Simulation summary

DFT (PBEsol) run on CaSb₂O₄ in C2/m, No. 12 finished: median optical transition energy = 6.004 eV
HSE06 hybrid DFT run on ZnSiSbAs in I2₁2₁2₁, No. 24, m/n superlattice, m = 1, n = 1 finished: hole eff. mass (directional harmonic avg.) = 0.156 m_e
PET-OMat-S (machine-learned potential) run on Fe2RuRhPt2 in P4mm, 2 + 2 superlattice finished: volume per atom = 13.3 Å^3/atom
DFT-LDA run on MoP in P6₃/mmc, No. 194 finished: density of states within about 0.4 eV of the Fermi energy = 0.407 states/eV per atom
vdW-DF-cx run on Ir₂YLaAs₂ in Imm2, No. 44, m/n superlattice, m = 1, n = 1 finished: theoretical band gap E_g = 0.00 eV
SevenNet-0 (machine-learned potential) run on CrVTi₁₀ in P6̄2m, No. 189, m/n superlattice, m = 1, n = 1 finished: elastic tensor component C44 = 21.04 GPa, ν_VRH = 0.433, longitudinal sound velocity v_l (polycrystalline) = 5.373 km/s, aggregate shear-wave velocity V_S = 1.848 km/s, Debye temperature Θ_D from the average sound velocity = 245.4 K
RPA@r2SCAN run on AlPdCaGe in R3m, No. 160 finished: ΔE_f = -0.59 eV/atom
WC run on Ga₂Pt₂La in P4/nmm, No. 129 finished: density of states within about 0.4 eV of the Fermi energy = 0.666 states/eV per atom
DFT (PBEsol) run on NiCo₃ in P4/mmm, No. 123 finished: density of states within about 0.4 eV of the Fermi energy = 1.121 states/eV per atom, spin polarization near E_F = -62.32 %, maximum local spin moment = 1.675 μB
HSE06 hybrid DFT run on A15 AlMo₃ finished: theoretical band gap E_g = 0.00 eV; vs lab value: band gap = 0 eV (a metal, no gap)
PBEsol+DMFT run on RuOsN₄ in P2/m, No. 10, m/n superlattice, m = 1, n = 1 finished: theoretical band gap E_g = 0.00 eV
r2SCAN meta-GGA run on Zn₆PtNi in P4/nmm, No. 129, m/n superlattice, m = 2, n = 2 finished: ΔE_f = -0.30 eV/atom